DFT results

Compound & Space group & Case & Method & Result & lab value \\
\hline
BeSeO4 & I-4 & - & r²SCAN & cell volume per atom 13 Å³ per atom & - \\
Mn2RuAl3 & Pmma & (001) surface & r²SCAN & workfunction 4.7 eV & - \\
Mg2O3Zn & Immm & - & r²SCAN & formation energy -2.5 eV atom⁻¹ & - \\
(10-12)-oriented N3ScY2 surface & P-3m1 & - & r²SCAN & E_surf 1.1 J m-2 & - \\
O4TaV & Cmmm & - & HSE06 & formation energy -2.9 eV atom⁻¹ & - \\
gamma-lithium boron nitride & - & - & AFQMC on cohesion (against r2SCAN) & cohesive energy correction ΔE_coh from AFQMC 0.03 eV atom⁻¹ & - \\
CaRh4Si3 & P4/mmm & - & r²SCAN & shear modulus 71.3 GPa; elastic modulus (E) 185 GPa & - \\
Fe3Ge2 & R-3m & - & r²SCAN & incompressibility 123 GPa & - \\
Na3ScCl6 & P21/c & - & r²SCAN & density ρ 2.31 g/cm^3; E_compound − E_competing phases -2 meV per atom; atomization energy per atom 3.75 eV atom⁻¹ & - \\
FeBe3 & Pm-3m & (110) surface & r²SCAN & E_surf 3.0 J m-2 & - \\
Fe2V4Zr3 & P-1 & - & r²SCAN & cell volume per atom 16 Å³ per atom & - \\
D8₈ Mn5Si3 & - & - & r2SCAN+DMFT at 600 K with a fixed double counting, paramagnetic & DMFT-calculated electronic gap of the paramagnet 0.0 eV; largest DMFT instantaneous on-site magnetic moment (z component) 2.50 Bohr magnetons & band gap 0 eV (metallic, no gap) \\
YZrF7 & P21 & - & r²SCAN & cell volume per atom 15 Å³ per atom & - \\
Al2Fe3 & R-3m & - & r2SCAN+DMFT at 600 K with a fixed double counting & proportion of states on the magnetic ions at the poorer edge of the DMFT band gap, defined as 0 if the gap is absent or set by a broad band 0.00 % & - \\
(10-1)-oriented gamma-trititanium pentoxide surface & - & - & r²SCAN & workfunction 4.2 eV & - \\
CrF6K & R-3 & - & r2SCAN+U fit to orders & magnon bandwidth W from a fit to the energies of magnetic configurations 2 meV; Weiss temperature θ from a fit to spin-configuration energies 2 K; MFA Curie temperature from a fit to different magnetic orderings 2.0 K; spin-wave stiffness constant from a fit to the energies of magnetic configurations 4 meV Å² & - \\
delta-NiIn & Pm-3m & - & r²SCAN & formation energy -0.1 eV atom⁻¹ & NiIn (P6/mmm): formation enthalpy -47.3 kJ/mol (at 298 K) \\
MgBeSi2N4 & I-4 & - & r²SCAN & density ρ 3.20 g/cm^3; E_compound − E_competing phases 94 meV per atom; atomization energy per atom 5.54 eV atom⁻¹ & - \\
B2NbZr & Amm2 & - & r²SCAN & formation energy -0.8 eV atom⁻¹ & - \\
O6PbSrTi2 & Amm2 & - & r2SCAN+U & formation energy -3.0 eV atom⁻¹ & - \\
baghdadite (Ca3O9Si2Zr) & - & - & r²SCAN & density ρ 3.49 g/cm^3; E_compound − E_competing phases -7 meV per atom; atomization energy per atom 6.52 eV atom⁻¹ & density 3.48 g/cm³ (baghdadite, single crystal, natural, about 11% Ti on Zr site, X-ray density) \\
antiperovskite AlCY3 & - & - & r²SCAN & computed E_g 0.0 eV & - \\
YMnNi4 & F-43m & - & r²SCAN & computed E_g 0.0 eV & - \\
Al2O7Si2 & C2/c & - & r²SCAN & density ρ 3.19 g/cm^3; E_compound − E_competing phases 8 meV per atom; atomization energy per atom 6.44 eV atom⁻¹ & Al2O7Si2 (metakaolinite): density 2.6 g/cm³ (298 K) \\
strontium manganite & Pm-3m & - & r2SCAN+U & incompressibility 189 GPa & SrMnO3 (6-layer polytype, P63/mmc): bulk modulus 143.7 GPa (powder, synchrotron XRD in diamond anvil cell) \\
wurtzite-derived magnesium germanium nitride & - & - & r²SCAN & computed E_g 3.4 eV & MgGeN2 (Pna21): band gap 4.28 eV (film, optical transmittance) \\
Bi7Ga8Sb & F-43m & - & r2SCAN+rVV10 & cell volume per atom 31 Å³ per atom & - \\
BeLiSb & P6_3mc & - & r²SCAN & magnetic moment per atom 0.0 μB per atom & - \\
KMgP & P4/nmm & - & HSE06 & computed E_g 2.5 eV & - \\
CCr2Si2Y & P4/mmm & - & r²SCAN & shear modulus 105.7 GPa; elastic modulus (E) 258 GPa & - \\
FeB-type lanthanum monosilicide & - & spin-unpolarized & r²SCAN & cell volume per atom 26 Å³ per atom & LaSi (Pnma): volume 25.16 Å³/atom (diffraction) \\
Fe3GaSi2 & P212121 & double counting: fixed, bands: r2scan, kelvin: 600 & r2SCAN+DMFT at 600 K with a fixed double counting & proportion of states on the magnetic ions at the poorer edge of the DMFT band gap, defined as 0 if the gap is absent or set by a broad band 0.00 % & - \\